Calculated properties

1. Zn3BeTe4 in No. 6: HSE06 hybrid DFT calculated band gap 2.6 eV
2. vanadium tetraphosphide in No. 15, under biaxial strain of -0.8% in the (100) plane: HSE06 hybrid DFT calculated band gap 0.0 eV
3. Mg2PtPd in Cmmm: HSE06 hybrid DFT calculated band gap 0.0 eV
4. inverse spinel Zn2SnO4 in Imma: HSE06 hybrid DFT calculated band gap 2.8 eV
5. Cd2Mg2SeTe3 in No. 42: HISS calculated band gap 2.6 eV
6. Ca3MgO4 in Cmmm, -1.6% uniaxial strain along [001]: HSE06 hybrid DFT calculated band gap 5.5 eV
7. strontium zincate in No. 166, +2% (10-10) biaxial strain, out-of-plane dimension fixed: TASK calculated band gap 3.8 eV [expt.: SrZnO2 (Pnma): band gap = 3.95 eV (nanostructure, optical absorption edge)]
8. K2AcYSe4 in P2/m: mTASK calculated band gap 3.9 eV
9. Al2PtCa in No. 160, with the lattice vectors of BaPtAl2: HSE06 hybrid DFT calculated band gap 0.0 eV
10. VW2C3 in No. 8: PBEsol+DMFT calculated band gap 0.0 eV
11. TaCs2FrO4 in No. 121: DFT-LDA calculated band gap 3.2 eV
12. antiperovskite Sr3SnO in Pm-3m, -2.4% biaxial strain in the (001) plane: HSEsol calculated band gap 0.0 eV